bismuth-V
functional: PBEsol
remark: doubtful
energy difference ΔE with respect to the Cmce phase: 47.53 meV atom⁻¹

octalithium plumbate [R-3, rhombohedral], (11-20) biaxial strain, ε = -3%
functional: MACE-MPA-0 (machine-learned potential)
volume: 9 Å³/atom
expt.: unstrained Li8PbO6 (R-3): volume 9.24 Å³/atom (diffraction)